compound	symmetry	system	theory	remark	result	experiment
SnCu2BeSe4	Ama2	-	DFT-PBEsol	doubtful: it relaxed to a cell whose proportions differ from the given one's by over 8%	atomic volume 21.2 Å³ per atom	-
YOBr	R-3m	on the lattice of YOCl	HSE06+D3	-	stiffness matrix element C33 92.77 GPa; stiffness matrix element C44 19.77 GPa; ν (Hill average) 0.304	-
MgZn3SeTe3	Amm2	-	MS2	-	computed VBM–CBM gap 0.99 eV	-
ReSeTe	P-1	-	rev-vdW-DF2	-	hole conductivity effective mass (directional harmonic mean) 0.561 m_e	-
Fe2PtPdNi2	P4/mmm	-	DFT-r2SCAN	-	net magnetization 1.39 μB/atom	-
NiUSb2	P4/nmm	-	DFT-PBEsol	not the ground state	atomic volume 20.6 Å³ per atom	-
Mn2Pt3Ni2	R3m	-	MACE-MPA-0 (machine-learned potential)	-	lowest zone-center optical phonon frequency (negative if imaginary) 39.98 cm^-1	-
SnK2H5F	I4mm	-	DFT-PBEsol	-	conduction-band effective mass 0.48 m_e	-
C10H24P2O4	C2/m	-	TM	-	computed VBM–CBM gap 3.39 eV	-
PbIr7	Fm-3m	-	HSEsol	-	computed VBM–CBM gap 0.00 eV	-
Co5NiCu4	P3m1	-	SevenNet-0 (machine-learned potential)	-	heat of formation 0.07 eV atom⁻¹	-
CI4	I-42m	-1.6% uniaxial strain along [110]	rev-vdW-DF2	-	energy relative to the unstrained structure 0.451 meV/atom; uniaxial normal stress (compression negative) -0.226 GPa	-
As4Se2S3	C2/c	-3.6% uniaxial strain along [100]	rev-vdW-DF2	-	computed smallest direct gap 0.570 eV	-
C3H9ClSi	P2_1/m	at 4 GPa	HSE06+D3	-	computed VBM–CBM gap 7.62 eV	-
delafossite CuLaO2	-	+0.8% biaxial strain in the (10-10) plane	r2SCAN+D4	-	atomic volume 18.1 Å³ per atom	unstrained CuLaO2 (R-3m): volume = 18.10 Å³/atom (diffraction)
TiWMoCo	Imm2	-	DFT-PBEsol	-	ν (Hill average) 0.344; v_L (polycrystal) 5.324 km/s; S-wave velocity of the polycrystalline material 2.598 km/s; θ_D from elastic constants 358.2 K	-